Compound  Space group  Case  experiment  Functional  Remark  Result
ordered Hf0.5Ti0.5Si  Pmc2_1  uniaxially strained by -1% along [010]  -  revTPSS  -  density of states within about 0.2 eV of the Fermi energy 0.256 states/eV per atom
ordered Cd0.5Zn0.5S  P-4m2  -  -  DFT-LDA  -  minimum optical phonon frequency ω_min at the Γ point (imaginary modes negative) 65.27 cm-1
MnPtGe  P42/mmc  -  -  revTPSS  -  computed bandgap 0.00 eV
ordered MgHf0.5Ti0.5O3  P4/mmm  -  -  DFT-LDA  doubtful  reciprocal of the direction-averaged inverse hole effective mass 1.700 m0
ordered GaP0.25As0.5Sb0.25  I-42m  -  -  DFT (PBEsol)  -  ΔEf -0.27 eV per atom
Hf4ZrC2N3  Imm2  +0.5% biaxial strain in the (001) plane  -  MACE-MPA-0 (machine-learned potential)  -  mean atomic volume 12.2 Å³/atom
ordered GeS0.5Se0.5  Pmc2_1  -  -  rVV10  -  mean atomic volume 23.9 Å³/atom
WN2  P6_3/mmc  -  -  PET-OMAD-S (machine-learned potential)  -  bulk modulus B 354 GPa
GaP  R-3m  -  GaP (zincblende, F-43m): highest zone-centre phonon = 365 cm⁻¹ (quoted experimental phonon frequency)  PBE+D3(BJ)  without LO-TO splitting  highest optical phonon frequency at Γ 467 cm-1
SrPbTi2O6  Imm2  uniaxially strained by +1.5% along [001]  -  DFT (PBE)  doubtful  reciprocal of the direction-averaged inverse hole effective mass 1.222 m0
TaMoS2Se2  P-6m2  +3% uniaxial strain along [1-100]  -  DFT-LDA  -  density of states within about 0.2 eV of the Fermi energy 0.454 states/eV per atom
BaCaZn2Ge2  P-6m2  -  -  DFT (PBE)  -  c33 66.01 GPa; c44 21.94 GPa
LuScO3  P3m1  at the lattice parameters of GdScO3  -  HSEsol  -  computed Eg (direct) 5.367 eV
TaSbO5  I4mm  under an applied pressure of 4 GPa  -  PET-MAD-S 1.6 (machine-learned potential)  -  mean atomic volume 17.7 Å³/atom
Pd  Fm-3m  -  bulk modulus = 180 GPa (fcc)  DFT (PBE)  -  bulk modulus B 168 GPa
PbGeCl6  P312  -  -  PBE+D3(BJ)  -  volumetric mass density 3.369 g/cm3; average distance from each atom to its closest neighbor 2.402 angstrom; length of lattice vector a 6.829 angstrom; lattice constant c 6.011 angstrom; average Cl-site bond length (2 nearest neighbors) 2.611 angstrom